DFT results

Q: What does vdW-DF3-opt1 give for Ti3Sn (space group Pm-3m) (+1% uniaxial strain along [111]) (remark: without LO-TO splitting)?
A: The highest optical phonon frequency at Γ is 246 1/cm.

Q: What does PET-MAD-S 1.6 (machine-learned potential) give for trigonal CdCsLiS₂ (space group P3m1) (remark: without LO-TO splitting)?
A: The highest optical phonon frequency at Γ is 320 1/cm.

Q: What does DFT-PBEsol give for cubic AuCuY₂ (space group Fm3̄m) (remark: without LO-TO splitting)?
A: The highest optical phonon frequency at Γ is 164 1/cm.

Q: What does DFT-PBEsol give for orthorhombic CuHfIn (space group Immm) (remark: without LO-TO splitting)?
A: The highest optical phonon frequency at Γ is 218 1/cm.

Q: What does DFT-r2SCAN give for monoclinic Pd₃S₃Se₂W (space group Cm) (remark: without LO-TO splitting)?
A: The highest optical phonon frequency at Γ is 390 1/cm.

Q: What does PET-MAD-S 1.6 (machine-learned potential) give for zinc-blende BP (space group F-43m) (-2.4% uniaxial strain along [001]) (remark: without LO-TO splitting)?
A: The highest optical phonon frequency at Γ is 818 1/cm.
Measurements on unstrained BP (zinc blende, F-43m) find a highest zone-centre phonon of 794 cm⁻¹ (300 K, Raman scattering).

Task: estimate the MACE-MPA-0 (machine-learned potential) result for orthorhombic Ag₂Ca (space group Imma) (under biaxial strain of -3% in the (010) plane) (remark: without LO-TO splitting).
Answer: highest optical phonon frequency at Γ 165 1/cm

Task: estimate the DFT-r2SCAN result for tetragonal ruthenium(IV) oxide (space group P4₂/mnm) ((001) biaxial strain, ε∥ = -2.25%, ε⊥ = 0) (remark: without LO-TO splitting).
Answer: highest optical phonon frequency at Γ 785 1/cm
Measurements on unstrained RuO2 (rutile, P42/mnm) find a highest zone-centre phonon of 716 cm⁻¹ (single crystal, B2g, highest of Raman-active modes only, Raman scattering).

Q: What does DFT-r2SCAN give for rhombohedral Ag₂Br₆CaPb (space group R3) (lattice fixed to that of Na₂CaPbBr₆) (remark: without LO-TO splitting)?
A: The highest optical phonon frequency at Γ is 166 1/cm.

Task: estimate the DFT-PBEsol result for triclinic As₂Cd₂Ge₂P₂PbSn (space group P1) (under biaxial strain of +0.8% in the (100) plane) (remark: without LO-TO splitting).
Answer: highest optical phonon frequency at Γ 317 1/cm

Q: What does DFT-r2SCAN give for tetragonal lanthanum orthoantimonate (space group I4₁/a) (remark: without LO-TO splitting)?
A: The highest optical phonon frequency at Γ is 738 1/cm.

Task: estimate the PET-MAD-S 1.6 (machine-learned potential) result for SiC (space group Imm2) (at 2 GPa) (remark: without LO-TO splitting).
Answer: highest optical phonon frequency at Γ 894 1/cm
Measurements on SiC (3-layer polytype, F-43m) at ambient pressure find a highest zone-centre phonon of 795 cm⁻¹ (Raman).

Q: What does PET-OMat-S (machine-learned potential) give for VNi2Ag (space group P4/mmm) (on the lattice of VPd2Ag) (remark: without LO-TO splitting)?
A: The highest optical phonon frequency at Γ is 216 1/cm.

Task: estimate the DFT-r2SCAN result for TiAgB (space group Cmcm) (remark: without LO-TO splitting).
Answer: highest optical phonon frequency at Γ 846 1/cm

Task: estimate the DFT-PBEsol result for tetragonal ordered Ta₀.₅Nb₀.₅Pd (space group P4/mmm) (remark: without LO-TO splitting).
Answer: highest optical phonon frequency at Γ 226 1/cm

Task: estimate the DFT-r2SCAN result for trigonal Al₂Ti₃W (space group P3̄m1) (remark: without LO-TO splitting).
Answer: highest optical phonon frequency at Γ 381 1/cm